First-principles data

Q: What does HISS+SOC give for a neutral C vacancy defect (site 4 of 4) in SnSi7C8 (space group C2) (cell size N_atoms = 48)?
A: The calculated largest gap near E_F is 1.549 eV and the calculated electronic gap between occupied and empty levels is 1.012 eV.

Task: estimate the r2SCAN result for PbCdSeTe (space group R3m).
Answer: calculated largest gap near E_F 1.764 eV and calculated electronic gap between occupied and empty levels 1.764 eV

Task: estimate the r2SCAN+rVV10 result for Ni substituting for Ag in RbAgZnSe2 (space group C2/m) (1 in 6).
Answer: calculated largest gap near E_F 0.826 eV and calculated electronic gap between occupied and empty levels 0.699 eV

Q: What does PBEsol+D3(BJ) give for MgZn5SSe5 (space group Pm)?
A: The calculated largest gap near E_F is 1.388 eV and the calculated electronic gap between occupied and empty levels is 1.388 eV.

Task: estimate the DD-RSH-CAM result for Rh substituting for Ca in scheelite-type CaMoO4 (space group I41/a) (1 in 8).
Answer: calculated largest gap near E_F 5.522 eV, calculated electronic gap between occupied and empty levels 5.522 eV, net magnetic moment of the simulation cell (spin only) 3 μ_B and maximum site-projected spin moment 2.576 μ_B
As measured, undoped CaMoO4 (I41/a) has a band gap of 4.76 eV (single crystal, optical absorption edge).

Q: What does r2SCAN+D3(BJ) give for La2ZnO4 (space group P-1)?
A: The calculated largest gap near E_F is 3.596 eV and the calculated electronic gap between occupied and empty levels is 3.596 eV.

Task: estimate the HSE06 result for a neutral In vacancy defect (site 2 of 2) in TlIn4I5 (space group Immm) (cell size N_atoms = 30).
Answer: calculated largest gap near E_F 1.928 eV and calculated electronic gap between occupied and empty levels 0.000 eV

Q: What does HLE16 give for Pd substituting for Ga in zinc-blende GaP (space group F-43m) (1 in 27) (remark: doubtful: the moment doesn't fit the electron count, so bands are partly filled on this k-mesh)?
A: The calculated largest gap near E_F is 1.372 eV and the calculated electronic gap between occupied and empty levels is 0.000 eV.
Experiment gives undoped GaP (zincblende, F-43m) a band gap of 2.3 eV (300 K).

Task: estimate the N12-SX result for GaSe (space group P-6m2).
Answer: calculated largest gap near E_F 1.907 eV and calculated electronic gap between occupied and empty levels 1.907 eV
As measured, it has a band gap of 1.98 eV (modulated reflectance at room temperature).

Task: estimate the HSE06 result for a neutral S vacancy defect (next to 3 Ge) in SnGe6S3Te4 (space group Cm) (cell size N_atoms = 28).
Answer: calculated largest gap near E_F 0.476 eV and calculated electronic gap between occupied and empty levels 0.476 eV

Task: estimate the r2SCAN result for the neutral Li self-interstitial in Li2VF6 (space group P42/mnm) (cell size N_atoms = 36).
Answer: calculated largest gap near E_F 2.935 eV and calculated electronic gap between occupied and empty levels 0.000 eV

Q: What does optB88-vdW give for PbN3Cl (space group P21/m)?
A: The calculated largest gap near E_F is 2.916 eV and the calculated electronic gap between occupied and empty levels is 2.916 eV.